DFT results

CsCl-type MnRh
functional: MACE-MPA-0 (machine-learned potential)
remark: without LO-TO splitting
maximum zone-center phonon frequency (no LO-TO splitting): 197 cm-1

tungsten disulfide (P6₃/mmc), (0001) biaxial strain, ε = -2%
functional: PBEsol
computed band gap: 0.86 eV
measured: unstrained WS2 (P63/mmc): band gap 1.4 eV (bulk, indirect)

scandium(III) selenide (R3̄m)
functional: r2SCAN+rVV10
remark: without LO-TO splitting
maximum zone-center phonon frequency (no LO-TO splitting): 297 cm-1

HfTi₃Nb₂N₆ (P3m1)
functional: PBEsol
a-axis lattice constant: 3.044 Å
unit-cell parameter c: 15.06 Å
crystallographic density D_x: 8.136 g cm⁻³
mean nearest-neighbor separation: 2.148 Å
shortest bond length from Hf to its first coordination sphere: 2.191 Å
longest Hf–X distance (X = first-shell neighbor): 2.204 Å

antimony selenide (Pnma)
functional: PBE+D3(BJ)
V/N: 26.3 Å³/atom
measured: volume 26.92 Å³/atom (diffraction)

CuPt-ordered Ga₀.₅Al₀.₅As, ε_[0001] = +3%, uniaxial
functional: GFN1-xTB (tight binding)
remark: without LO-TO splitting
maximum zone-center phonon frequency (no LO-TO splitting): 316 cm-1

IrPtCo₂Cu₂ (P3m1), ε_[0001] = +1%, uniaxial
functional: PBEsol
DOS near E_F (about ±0.4 eV): 1.016 states/eV per atom
spin polarization near E_F: -45.55 %
largest single-site spin moment (m_max): 1.746 μB
total energy per atom referenced to zero strain: 1.199 meV per atom
σ (uniaxial, tension positive): 3.222 GPa

CdHfSi₂O₇ (C2)
functional: r²SCAN
CBM effective mass: 0.49 m₀

Ag₂I₃ (R3̄c), P = 8 GPa
functional: r2SCAN+D3(BJ)
DOS near E_F (about ±0.2 eV): 0.790 states/eV per atom

Al5P2As3 (I-4m2), -2% uniaxial strain along [100]
functional: PBEsol
unit-cell parameter c: 28.23 Å
crystallographic density D_x: 3.229 g cm⁻³
mean nearest-neighbor separation: 2.401 Å
shortest bond length from P to its first coordination sphere: 2.374 Å
longest P–X distance (X = first-shell neighbor): 2.388 Å
mean transverse strain ε_trans: 0.515 %

ordered Hf₀.₂₅Ti₀.₇₅O₂ (C222), under uniaxial strain of +2.4% in the [010] direction, other dimensions fixed
functional: LDA
mean nearest-neighbor separation: 1.931 Å
shortest bond length from Ti to its first coordination sphere: 1.905 Å
longest Ti–X distance (X = first-shell neighbor): 2.060 Å

Sr₂RuSnO₆ (I4/m)
functional: PBEsol
DOS near E_F (about ±0.2 eV): 0.494 states/eV per atom
spin polarization near E_F: -99.56 %
largest single-site spin moment (m_max): 1.376 μB